revPBE predicts that rock-salt NaF (space group Fm-3m) has a second-order elastic constant C33 of 72.4 GPa, a second-order elastic constant C44 of 25.7 GPa and a second-order elastic constant C66 of 25.7 GPa. When it is measured, the C44 is 27.94 GPa (single crystal, 300 K).